crystal & symmetry & case & method & remark & result & lab value \\
\hline
GeBi$_3$SbTe$_7$ & P3m1, No. 156 & - & PBEsol & - & hole mass (harmonic mean over directions) 0.094 m_e & - \\
HfZr4Ti3Si8 & Pm & - & MACE-MPA-0 (machine-learned potential) & - & volume 17 Å³/atom & - \\
SnHfSeSTe$_2$ & - & two-dimensional crystal & PBEsol & - & mean distance to the nearest neighbour 2.684 Å; height between the outermost atoms 3.738 Å; lattice constant a 7.508 Å; lattice constant b 13.54 Å; mean distance from the Sn site to its 6 nearest neighbours 2.769 Å & - \\
NbTi & Pm$\bar{3}$m, No. 221 & - & PW91 & doubtful: it includes the strain energy of another functional's geometry & energy relative to the Cmmm order 40.34 meV/atom & - \\
Pb3F5Cl & Cmc21 & at 4.5 GPa & PBEsol & doubtful & mean electron mass 0.83 m_e & - \\
Si$_2$CO$_6$ & C2, No. 5 & under uniaxial strain of -2% in the [010] direction & PBE & - & lattice constant a 7.691 Å; lattice constant b 4.782 Å; lattice constant c 5.180 Å; density 2.862 g/cm³; mean distance to the nearest neighbour 1.493 Å; shortest distance from O to its first shell of neighbours 1.395 Å & - \\
GaIn$_3$NSb$_3$ & Pmm2, No. 25 & - & HSE06+D3(BJ) & - & calculated band gap 0.0 eV & - \\
In$_3$P$_2$Sb & P3m1, No. 156 & - & PBEsol & - & lattice constant a 4.293 Å; lattice constant c 10.57 Å; density 5.200 g/cm³; mean distance to the nearest neighbour 2.582 Å; shortest distance from P to its first shell of neighbours 2.531 Å; longest distance from P to its first shell of neighbours 2.596 Å & - \\
BiNbLi$_2$S$_6$ & R$\bar{3}$, No. 148 & - & MACE-MPA-0 (machine-learned potential) & doubtful: it relaxed to a cell whose proportions differ from the given one's by over 8% & energy of formation -0.6 eV/atom & - \\
SnTi$_2$Ba$_3$O$_9$ & Cmmm, No. 65 & -1% biaxial strain parallel to (001) & PBE & - & calculated band gap 2.3 eV & - \\
V$_2$S$_2$SeTe & - & two-dimensional crystal & PBE & - & net moment 0.3 μB/atom & - \\
Zn$_3$CdS$_3$Se & R3m, No. 160 & +3% biaxial strain parallel to (0001) & SevenNet-0 (machine-learned potential) & - & volume 23 Å³/atom & - \\
AlGa$_2$As$_3$ & Cm, No. 8 & -1.5% uniaxial deformation along [100], cell otherwise fixed & PBE & - & mean electron mass 0.04 m_e & - \\
Al$_4$Ni$_3$Pt & R3, No. 146 & - & PW91 & - & density of states within about 0.2 eV of the Fermi level 0.270 states/eV per atom & - \\
AlGa$_4$In$_2$P$_7$ & Imm2, No. 44 & - & PBEsol & - & lattice constant a 3.931 Å; lattice constant b 3.933 Å; lattice constant c 39.08 Å; density 4.136 g/cm³; mean distance to the nearest neighbour 2.400 Å & - \\
Pb$_2$Ni$_3$ & R$\bar{3}$m, No. 166 & - & PET-OMat-S (machine-learned potential) & - & lowest optical phonon at the zone centre (negative if imaginary) 61.09 cm⁻¹ & - \\
VCoSi$_2$ & P4/mmm, No. 123 & - & PET-OMat-S (machine-learned potential) & without LO-TO splitting & top optical phonon 397 cm-1 & - \\
MgBe$_3$S$_3$Se & R3m, No. 160 & - & PET-OMat-S (machine-learned potential) & - & elastic constant C44 26.50 GPa; Poisson's ratio (Hill average) 0.272; longitudinal speed of sound in a polycrystal 6.760 km/s; transverse speed of sound in a polycrystal 3.784 km/s; elastic Debye temperature 486.4 K & - \\
SnGeSi$_4$ & Imm2, No. 44 & - & GFN1-xTB (tight binding) & - & volume 24 Å³/atom & - \\
HfTe$_2$ & P$\bar{3}$m1, No. 164 & - & optB88-vdW & - & density of states within about 0.2 eV of the Fermi level 0.152 states/eV per atom; mean Fermi velocity 3.671 10⁵ m/s & - \\
hexagonal NiMg$_2$ & P6$_2$22, No. 180 & - & LDA & - & calculated band gap 0.0 eV & - \\
Ga2TeSe & P63mc & +1.5% biaxial strain in the (0001) plane & PBE0@PBE & doubtful: the step to a band edge, which was taken from another method's bands, may not hold here & calculated smallest direct gap 0.865 eV & GaTe0.5Se0.5 (alloy, monoclinic, C2/m): band gap 1.8 eV (nanostructure, photoluminescence) \\
BiSi$_3$ & Im$\bar{3}$m, No. 229 & (001) biaxial strain, ε$_∥$ = +2%, ε$_⊥$ = 0 & PBEsol & - & density of states within about 0.2 eV of the Fermi level 0.557 states/eV per atom; energy relative to the unstrained cell 10.27 meV/atom; mean in-plane stress, positive in tension 3.945 GPa & - \\
Ta$_2$O$_5$ & Pmm2, No. 25 & +0.75% shear deformation between [001] and [100] & PBE & - & calculated smallest direct gap 2.663 eV & unstrained Ta2O5 (Amm2): band gap 4.0 eV (powder, diffuse reflectance) \\